Computed values

Calculations on ordered Ca₃Ga₀.₅Al₀.₅ (100) in I4/mmm (film thickness 10.5 Å) with vdW-DF-cx yield a density of states within about 0.2 eV of the Fermi level of 0.812 states/eV per atom.
Calculations on a substitutional zirconium impurity at the hafnium site in ScHfPd₄Ga₂ in P-6m2 (sublattice concentration 1/4) with r²SCAN yield a lattice constant a of 4.273 Å, a lattice constant c of 8.561 Å, a mean distance from the doped site to its 8 nearest neighbours of 2.843 Å and a change in volume per atom of 0.185 %.
Calculations on Ca2Cu3Ga2 in C2/m with r²SCAN yield a density of states within about 0.4 eV of the Fermi level of 0.426 states/eV per atom.
Calculations on PdNiAuIn₂ (11-20) in P3m1 (film thickness 8.7 Å) with SCAN+rVV10 yield a work function of 4.56 eV.
With r²SCAN, we obtain for Cu3Au-type VPt₃ a volume of 14.8 Å³/atom. Experimentally, it has a volume of 14.49 Å³/atom (diffraction).
Calculations on Mg₂Rh₂Si (100) in P4/mbm (film thickness 12.1 Å) with r²SCAN yield a density of states within about 0.2 eV of the Fermi level of 0.534 states/eV per atom.
Calculations on a substitutional titanium impurity at the vanadium site in Ba₂V₂O₅ in P4/mmm (sublattice concentration 1/8) with r2SCAN+D3(BJ) yield a density of states within about 0.4 eV of the Fermi level of 0.308 states/eV per atom, a spin polarisation near the Fermi level of 82.99 % and a largest spin moment on one atom of 1.805 μB.
With WC, we obtain for ruthenium monoboride (11-20) in P-6m2 (film thickness 5.7 Å) a calculated band gap of 0.00 eV.
Calculations on Sc₃NiC₄ (100) in Immm (film thickness 6.8 Å) with r²SCAN yield a surface energy of 2.26 J/m2.
With HSE06, we obtain for a substitutional gold impurity at the iridium site (site 1 of 2) in Ti₆Ir₇Al₁₆ in Fm-3m (sublattice concentration 1/7) a density of states within about 0.4 eV of the Fermi level of 0.284 states/eV per atom.
Calculations on SrMg₂InSn (100) in I4mm (film thickness 7.0 Å) with AM05 yield a density of states within about 0.2 eV of the Fermi level of 0.455 states/eV per atom.
Calculations on Fe₃CoNi₆ (010) in P2₁/m (film thickness 8.0 Å) with WC yield a work function of 4.76 eV.
Calculations on Sc₅ZrAu₄ (110) in P4/mmm (film thickness 7.0 Å) with r²SCAN yield a surface energy of 1.25 J/m2.
Calculations on a substitutional lutetium impurity at the scandium site (site 2 of 3) in Sc₃In₂Al₃N₈ in P3m1 (Lu doping level: 16.7%) with HSE06 yield a calculated widest gap near the Fermi level of 2.266 eV and a calculated gap between filled and empty levels of 2.266 eV.
Calculations on Pb₄SSe₂Te in P4/mmm with r²SCAN yield a calculated band gap of 0.39 eV.
With PBEsol, we obtain for a substitutional lead impurity at the zirconium site (8-fold site) in Zr₅Ge₃O in P-31m (sublattice concentration 1/30) a density of states within about 0.4 eV of the Fermi level of 0.480 states/eV per atom.